DFT results

Si3C (space group R3m), -2% uniaxial strain along [0001] by GFN1-xTB (tight binding) (remark: doubtful: it relaxed to a cell whose proportions differ from the given one's by over 8%; without LO-TO splitting) => highest zone-center phonon frequency 664 cm-1
tetragonal YSc2GaN4 (space group I4/mmm, #139) by SevenNet-l3i5 (machine-learned potential) (remark: without LO-TO splitting) => highest zone-center phonon frequency 510 cm-1
RuNiSi (space group F-43m) by GGA-PBE (remark: without LO-TO splitting) => highest zone-center phonon frequency 278 cm-1
hexagonal ordered Ge0.25Si0.75 (space group P-6m2, #187), (11-20) plane strained biaxially by +1.5%, remaining dimensions unchanged by Tersoff (force field) (remark: without LO-TO splitting) => highest zone-center phonon frequency 504 cm-1; vs experimental value: Ge0.25Si0.75 (diamond-type random alloy, Fd-3m): highest zone-centre phonon 502 cm⁻¹ (film, 300 K, Raman scattering)
trigonal ordered In0.5Ga0.5Sb (space group P3m1, #156), (0001)-plane biaxial strain: -3% by PET-OMat-S (machine-learned potential) (remark: without LO-TO splitting) => highest zone-center phonon frequency 200 cm-1
orthorhombic CoPtPdNi (space group Cmmm, #65) by PET-OMat-S (machine-learned potential) (remark: without LO-TO splitting) => highest zone-center phonon frequency 233 cm-1
rhombohedral CdPtF6 (space group R-3m, #166) by GGA-PBEsol (remark: without LO-TO splitting) => highest zone-center phonon frequency 585 cm-1
monoclinic HfSSe (space group P2_1/m, #11), uniaxial strain ∥ [001]: -0.8% by SevenNet-l3i5+D3(BJ) (machine-learned potential) (remark: without LO-TO splitting) => highest zone-center phonon frequency 315 cm-1
InGaN2 (space group P3m1), +0.75% biaxial strain in the (0001) plane by LDA (remark: without LO-TO splitting) => highest zone-center phonon frequency 659 cm-1
orthorhombic SiS2 (space group Ibam) by PBE+D3(BJ) (remark: without LO-TO splitting) => highest zone-center phonon frequency 612 cm-1; vs experimental value: highest zone-centre phonon 630 cm⁻¹ (bulk chain structure of edge-sharing tetrahedra, Raman)
monoclinic Sn2Ge3SiN8 (space group Cm, #8), (001)-plane biaxial strain: +1% by PET-OMAD-S (machine-learned potential) (remark: without LO-TO splitting) => highest zone-center phonon frequency 845 cm-1
orthorhombic ScPb2BiO6 (space group Amm2, #38) by SevenNet-l3i5 (machine-learned potential) (remark: without LO-TO splitting) => highest zone-center phonon frequency 586 cm-1
orthorhombic Cu3TaAs2I2 (space group Cmm2, #35), P = 3 GPa by GGA-PBEsol (remark: without LO-TO splitting) => highest zone-center phonon frequency 278 cm-1
tetragonal C3Si (space group P-4m2, #115), (001)-plane biaxial strain: -1% by GGA-PBEsol (remark: without LO-TO splitting) => highest zone-center phonon frequency 1067 cm-1
hcp Co (space group P6_3/mmc, #194), (0001)-plane biaxial strain: +2.4% by EAM (force field) (remark: without LO-TO splitting) => highest zone-center phonon frequency 363 cm-1
tetragonal Sn2HfZrO6 (space group P4/mmm, #123) by GGA-PBEsol (remark: without LO-TO splitting) => highest zone-center phonon frequency 776 cm-1